First-principles data

[PBE+D3] stolzite (WPbO4) (remark: D3 may have made this false): lattice constant a = 5.495 Å, lattice constant c = 12.123 Å; vs expt.: a = 5.463, c = 12.055 Å (stolzite)
[LAK] PrB6 (Pm-3m): lattice constant a = 4.156 Å; vs expt.: a = 4.134 Å (polycrystal)
[AM05] orthorhombic SiSe2 (remark: it relaxed far from the starting structure): lattice constant a = 11.293 Å, lattice constant b = 20.191 Å, lattice constant c = 5.878 Å; vs expt.: a = 6.003 Å (quoted from Pearson's Handbook, on the paper's own axes)
[HSE06+D3] OsGe2 (C2/m): lattice constant a = 8.905 Å, lattice constant b = 3.037 Å, lattice constant c = 7.605 Å, cell angle β = 119.21 degrees
[RPBE] vysotskite (PdS): lattice constant a = 6.577 Å, lattice constant c = 6.724 Å; vs expt.: a = 6.43, c = 6.63 Å (tetragonal)
[AM05] RbH2PO4 (I-42d): lattice constant a = 7.692 Å, lattice constant c = 7.318 Å; vs expt.: a = 7.58, c = 7.28 Å (H2_2 (KH2PO4 type))
[r2SCAN+rVV10] melilite-type ZnCa2Si2O7: lattice constant a = 7.782 Å, lattice constant c = 4.971 Å; vs expt.: a = 7.823, c = 5.013 Å (hardystonite)
[rVV10] PrAs (Fm-3m): lattice constant a = 6.129 Å; vs expt.: a = 6.027 Å (NaCl structure)
[BLYP] MgSrF4 (P2_1): lattice constant a = 7.746 Å, lattice constant b = 17.180 Å, lattice constant c = 7.942 Å, cell angle β = 104.80 degrees
[rev-vdW-DF2] RbC8 (Fddd): lattice constant a = 4.964 Å, lattice constant b = 8.598 Å, lattice constant c = 22.531 Å; vs expt.: a = 4.94, c = 22.73 Å (KC8 type, on the paper's own axes)
[r2SCAN0] K3NaSn3Se8 (P4/nbm): lattice constant a = 8.219 Å, lattice constant c = 13.742 Å
[MS2] tetragonal MoBaO4: lattice constant a = 5.609 Å, lattice constant c = 12.753 Å; vs expt.: a = 5.585, c = 12.829 Å (298 K, diffraction)
[B3LYP] chalcopyrite ZnGeP2 (I-42d): lattice constant a = 5.545 Å, lattice constant c = 10.902 Å; vs expt.: a = 5.465, c = 10.708 Å (chalcopyrite, single crystal)
[BEEF-vdW] LuCoC2 (Amm2): lattice constant a = 3.450 Å, lattice constant b = 4.484 Å, lattice constant c = 5.987 Å; vs expt.: a = 3.421, b = 4.488, c = 5.989 Å (295 K, powder X-ray diffraction, on the paper's own axes)
[HSE06+D3] Na2B8O13 (P2_1/c): lattice constant a = 8.339 Å, lattice constant b = 17.705 Å, lattice constant c = 6.475 Å, cell angle β = 97.54 degrees
[optB88-vdW] Cu6Sn5 (C2/c): lattice constant a = 11.146 Å, lattice constant b = 7.376 Å, lattice constant c = 9.987 Å, cell angle β = 98.67 degrees; vs expt.: a = 11.022, b = 7.282, c = 9.827 Å (on the paper's own axes)
[revPBE] CuLa3O2S3 (Pnma): lattice constant a = 14.204 Å, lattice constant b = 3.973 Å, lattice constant c = 12.693 Å; vs expt.: a = 14.032, b = 3.934, c = 12.521 Å (diffraction, on the paper's own axes)
[RPBE] Ba2B6O9(OH)4 (P21): lattice constant a = 7.127 Å, lattice constant b = 8.896 Å, lattice constant c = 8.772 Å, cell angle β = 101.41 degrees
[revPBE+D3] RhSn2 (I4/mcm): lattice constant a = 6.391 Å, lattice constant c = 5.642 Å; vs expt.: a = 6.41, c = 5.65 Å (CuAl2 type (C16))
[r2SCAN+D4] orthorhombic SrH2: lattice constant a = 6.305 Å, lattice constant b = 3.822 Å, lattice constant c = 7.258 Å; vs expt.: a = 6.361, b = 3.857, c = 7.303 Å (293 K, diffraction, on the paper's own axes)
[HSEsol] orthorhombic Mo2C: lattice constant a = 4.670 Å, lattice constant b = 5.970 Å, lattice constant c = 5.155 Å; vs expt.: a = 4.737, b = 6.032, c = 5.202 Å (powder XRD, on the paper's own axes)
[optB88-vdW] tetragonal scheelite VBiO4: lattice constant a = 5.151 Å, lattice constant c = 11.709 Å; vs expt.: a = 5.147, c = 11.722 Å (tetragonal scheelite type)
[hybrid DFT (HSE06)] orthorhombic OsB2: lattice constant a = 2.855 Å, lattice constant b = 4.667 Å, lattice constant c = 4.069 Å; vs expt.: a = 4.684, b = 2.871, c = 4.075 Å (on the paper's own axes)
[HSE06+D3] zinc blende BP (F-43m): lattice constant a = 4.485 Å; vs expt.: a = 4.54 Å (300 K)
[optB88-vdW] SnCu2Tl2S4 (Ibam): lattice constant a = 5.363 Å, lattice constant b = 11.481 Å, lattice constant c = 13.598 Å; vs expt.: a = 5.379, b = 11.268, c = 13.413 Å (175 K, diffraction, on the paper's own axes)
[DFT (PBEsol)] NaB15 (Imma): lattice constant a = 5.815 Å, lattice constant b = 10.262 Å, lattice constant c = 8.363 Å; vs expt.: a = 5.847, b = 10.298, c = 8.415 Å (diffraction, on the paper's own axes)
[revPBE] L12 CrPt3 (Pm-3m): lattice constant a = 3.933 Å; vs expt.: a = 3.873 Å (diffraction)
[DFT (PBEsol)] ZrLa2S5 (Pnma): lattice constant a = 11.290 Å, lattice constant b = 8.190 Å; vs expt.: a = 11.478, b = 8.201, c = 7.38 Å (100 K, diffraction, on the paper's own axes)
[optB88-vdW] Li6Rb5B11O22 (C2): lattice constant a = 11.641 Å, lattice constant b = 7.131 Å, lattice constant c = 13.740 Å, cell angle β = 106.55 degrees
[OFR2] Cu3Au-type Cu3Pd: lattice constant a = 3.653 Å; vs expt.: a = 3.662 Å (α', ordered Cu3Au type)
[AM05] cubic perovskite TiSrO3: lattice constant a = 3.896 Å; vs expt.: a = 3.91 Å (single crystal, 298 K, (110)-oriented substrate, X-ray diffraction)
[DFT (PBEsol)] RbPSe6 (Pca2_1): lattice constant a = 11.863 Å, lattice constant b = 6.780 Å, lattice constant c = 11.202 Å; vs expt.: a = 11.776, b = 6.858, c = 11.46 Å (293 K, diffraction, on the paper's own axes)